When PdK₂Cl₄ in P4/mmm ((001) biaxial strain, ε = -0.75%) is calculated with SCAN, the strain-induced change in total energy is 0.431 meV per atom and the avg. in-plane stress (+ = tension) is -0.200 GPa.

When Mn2SrAs2 (P-3m1) is measured, the ordered moment is 3.6 μB (trigonal CaAl2Si2-type, for Mn, neutron diffraction). We ran PBE on Mn₂SrAs₂ in P3̄m1 and found that its D(E) averaged from about 0.2 eV below to about 0.2 eV above EF is 0.360 states/eV per atom and its max. atomic spin moment ms is 3.377 Bohr magnetons.

As measured, CsGeI3 (R3m) has a volume of 42.79 Å³/atom (293 K, diffraction). When cubic CsGeI₃ is calculated with PBEsol, the volume is 39.8 Å³ per atom.

We ran HSE06@PBE on Cd₆S₃Se₂Te in Cm (-0.5% strain applied along the [100] axis) and found that its computed band-gap energy is 1.24 eV.

We ran revPBE on Pt₅Pd₄Fe₂Mn in Pmm2 and found that its D(E) averaged from about 0.4 eV below to about 0.4 eV above EF is 0.861 states/eV per atom, its spin polarization near EF is -20.50 % and its max. atomic spin moment ms is 3.775 Bohr magnetons.

When BN (F-43m) is measured, the volume is 5.91 Å³/atom (diffraction). We ran r²SCAN+rVV10 on wurtzite BN and found that its volume is 5.9 Å³ per atom.

We ran rev-vdW-DF2 on HfTa5C6 in C2/m (+0.75% shear strain between [010] and [001]) and found that its D(E) averaged from about 0.4 eV below to about 0.4 eV above EF is 0.298 states/eV per atom.

We ran MACE-MPA-0 (machine-learned potential) on AuCs₅Sb₂ in R3̄m and found that its volume is 46.3 Å³ per atom.